Ba3Sr (Fm-3m), (110) surface, 3.4 Å film by PBE => computed band gap E$_{g}$ 0.00 eV
MgGe3O4 (P21/m) by WC => computed band gap E$_{g}$ 1.17 eV
zinc-blende CdTe (F-43m) by LDA => computed band gap E$_{g}$ 0.61 eV; vs lab value: band gap = 1.5 eV (sphalerite, at Γ)
HfSeTe (P2/m), free-standing 2D crystal, 2-layer slab by HSEsol => computed band gap E$_{g}$ 0.00 eV
aluminum oxychloride (AlOCl) (Pmmn), free-standing 2D crystal, layer count 1 by HSE06@PBE => computed band gap E$_{g}$ 7.51 eV
epsilon-gallium telluride, free-standing 2D crystal, 2-layer slab by LDA => computed band gap E$_{g}$ 0.94 eV; vs lab value: GaTe (C2/m): band gap = 1.67 eV (nanostructure, 4 layers, room-temperature photoluminescence peak)
IrRu (C2/m) by MS2 => computed band gap E$_{g}$ 0.00 eV
(11$\bar{2}$0) PdHfO$_{3}$ surface (R$\bar{3}$), d$_{slab}$ = 8.2 Å by PBEsol (remark: doubtful: the cells may differ in a second way, such as a distortion that only some of them made, so their differences needn't come from the stated change) => computed band gap E$_{g}$ 0.47 eV
tin(IV) fluoride (SnF$_{4}$) (I4/mmm), free-standing 2D crystal, 3-layer slab by LDA => computed band gap E$_{g}$ 3.38 eV
TiNbSi4 (Pmma), (100) surface, 7.1 Å film by LDA => computed band gap E$_{g}$ 0.00 eV
(010) ordered Ge$_{0.5}$Si$_{0.5}$O$_{2}$ surface (P2$_{1}$/c), d$_{slab}$ = 4.3 Å by HSE06@PBE => computed band gap E$_{g}$ 4.96 eV
(001) fcc silver surface, d$_{slab}$ = 10.1 Å by SCC-DFTB (tight binding) => computed band gap E$_{g}$ 0.00 eV; vs lab value: bulk Ag (Fm-3m): band gap = 0 eV (a metal, no gap)
(100) Al$_{3}$As$_{2}$Sb surface (Imm2), d$_{slab}$ = 8.3 Å by HSE06 (remark: doubtful: the k-points may have missed a band edge, or a crossing of bands) => computed band gap E$_{g}$ 1.70 eV
IrCu2Al3 (Cmmm), (010) surface, 18.8 Å film by PBEsol => computed band gap E$_{g}$ 0.00 eV
Cu$_{2}$Al$_{3}$, film, in (010) orientation,, film thickness ~9 Å, {331}-oriented with respect to the parent cubic axes, In in place of the outermost Al by PBE => computed band gap E$_{g}$ 0.00 eV
Cd$_{2}$ZnCl$_{6}$ (C2/m), free-standing 2D crystal, layer count 1 by GLLB-SC => computed band gap E$_{g}$ 6.68 eV